When Hf₃O₈Sn in I4̄2m is calculated with PET-OMat-S (machine-learned potential), the atomic volume is 11.4 Å3/atom. We ran r2SCAN+D3(BJ) on SeTe₂ in P1 ((001) plane strained biaxially by +1%) and found that its atomic volume is 32.3 Å3/atom. When RuCu2Al in F-43m is calculated with r2SCAN meta-GGA, the atomic volume is 12.6 Å3/atom. When Ca2CdBi2 in Cmc21 is calculated with HSE06 hybrid DFT, the atomic volume is 31.5 Å3/atom. When Al₂NP in Pmc2₁ is calculated with DFT (PBEsol), the atomic volume is 14.7 Å3/atom. When SnSi2Ge3 in Cm (+2% biaxial strain in the (001) plane) is calculated with DFT (PBEsol), the atomic volume is 24.1 Å3/atom. When InZr₃ in I4/mmm is calculated with r2SCAN meta-GGA, the atomic volume is 22.5 Å3/atom. In the lab, InZr3 (Pm-3m) shows a volume of 22.18 Å³/atom (diffraction). We ran rev-vdW-DF2 on h-boron nitride in P6₃/mmc (+0.5% strain applied along the [112̄0] axis) and found that its atomic volume is 8.9 Å3/atom. Measurements on unstrained BN (P63/mmc) find a volume of 9.04 Å³/atom (diffraction). We ran HSE06 hybrid DFT on orthorhombic OsB2 in Pmmn (+2% biaxial strain in the (001) plane) and found that its atomic volume is 9.3 Å3/atom. Experimentally, unstrained OsB2 (Pmmn) has a volume of 9.14 Å³/atom (diffraction). When BiKLi₂ in R3̄m is calculated with r2SCAN0, the atomic volume is 29.1 Å3/atom. When CoFe₆Ni₂Pd₃ in C2/m is calculated with r2SCAN meta-GGA, the atomic volume is 12.6 Å3/atom. We ran DFT (PBEsol) on KRbS₅ in Cm (P = 1.5 GPa) and found that its atomic volume is 26.1 Å3/atom. We ran OFR2 on CsF₆KPb in P3m1 ((0001) plane strained biaxially by -1%) and found that its atomic volume is 17.5 Å3/atom. When calcium phosphide in P3̄m1 is calculated with r2SCAN meta-GGA, the atomic volume is 26.7 Å3/atom. When NbPd₈Pt₂Ta in C2/m is calculated with r2SCAN+rVV10, the atomic volume is 15.1 Å3/atom. When zinc-blende cadmium sulfide in F4̄3m (+1% strain applied along the [001] axis) is calculated with DFT (PBEsol), the atomic volume is 24.7 Å3/atom. In the lab, unstrained CdS (F-43m) shows a volume of 24.81 Å³/atom (diffraction).